Q: What does HSE06 give for MnWO4 [F-43m]?
A: The energy of formation is -2.14 eV per atom.
Experiment gives MnWO4 (P2/c) a formation enthalpy of -1305 kJ/mol (powder, 298.15 K).

Task: estimate the r²SCAN+rVV10 result for ScCoGeH2 [Cm] (NSP calculation).
Answer: energy of formation -0.43 eV per atom

Task: estimate the r²SCAN+U result for RbCrO2 [I-42d].
Answer: energy of formation -1.85 eV per atom

Q: What does r2SCAN give for Li9Sn2Si [P-3m1]?
A: The energy of formation is -0.37 eV per atom.